rVV10 run on low quartz (silica) finished: theoretical smallest valence-to-conduction band gap at the same k-point = 5.752 eV; vs experimental value: SiO2 (P42/mnm): optical gap 8.75 eV (single crystal, 290 K, optical absorption threshold)